Computed values

RPBE run on YScAl₂O₆ (R32) finished: formation energy per atom = -3.02 eV/atom
MACE-MPA-0+D3(BJ) (machine-learned potential) run on Zn₃Tl₃Al₂GaO₁₂ (Cm) finished: formation energy per atom = -1.76 eV/atom
HSEsol run on wurtzite ZnSe (P6₃mc), (10-10) surface plane, 10.3 Å slab finished: computed E_gap = 2.76 eV; vs measured: bulk ZnSe (wurtzite, P63mc): band gap = 2.8 eV
r2SCAN run on alpha-PtO2 (P-3m1), sheet, 4 layers finished: conduction band minimum below the vacuum level = 5.54 eV
PBE run on 3R-WS₂ (R3m), 2D form, 3-layer-thick film (remark: doubtful) finished: ionization potential (IP) = 5.02 eV; vs measured: WS2 (R3m): ionisation energy = 5.74 eV (film, 1 layer)
PBEsol run on Ru₈CuAl₇ (I4/mmm), zinc at the aluminum position (ZnAl) (site 2 of 3), 1 of 14 replaced finished: substitution energy E_sub = 1.66 eV
PBEsol run on ZrTa2C3 (P-3m1) finished: density of states within about 0.2 eV of the Fermi energy = 0.287 states/eV per atom
r²SCAN+D3(BJ) run on MgZnCl4 (C2/m), sheet, 2 layers finished: computed minimum direct band gap = 5.261 eV